At the r2SCAN level, Ru₂IrO₅ (No. 31) shows a net magnetic moment μ of 0.0 Bohr magnetons per atom. According to r2SCAN, the (102) surface of Pd2CuHg (P4/mmm) has a work function φ of 4.7 eV. At the r2SCAN level, CrGa₄Ge (No. 12) shows a V/N of 18 Å³ per atom. At the r²SCAN+U level, PrEuTiO₄ (No. 33) shows a V/N of 14 Å³ per atom. According to r2SCAN, CuNi₃O₆ (No. 65) has a net magnetic moment μ of 0.1 Bohr magnetons per atom. According to r2SCAN, Y₂MnCo₈Cu (No. 187) has a net magnetic moment μ of 1.3 Bohr magnetons per atom. According to r2SCAN, Fe2Al2Si3 (Cmcm) has a V/N of 13 Å³ per atom. At the the relaxation of a second structure type (r²SCAN) level, MgSnN₂ (magnesium tin nitride) (No. 166) shows a DFT band gap change on transformation to the chalcopyrite structure of -0.98 eV and a volume change on transformation to the chalcopyrite structure of 24.5 %. At the r²SCAN+rVV10 level, NaLiS (P-62m) shows a formation energy per atom of -1.4 eV atom⁻¹. At the r2SCAN level, RbTiCdAs₂ (No. 67) shows a net magnetic moment μ of 0.0 Bohr magnetons per atom. At the r2SCAN level, ScOs₂BC₂ (No. 194) shows a net magnetic moment μ of 0.0 Bohr magnetons per atom. According to r2SCAN, zinc-blende GaN (F-43m) has a formation energy per atom of -0.6 eV atom⁻¹. Measurements on GaN (P63mc) find a formation enthalpy of -100 kJ/mol.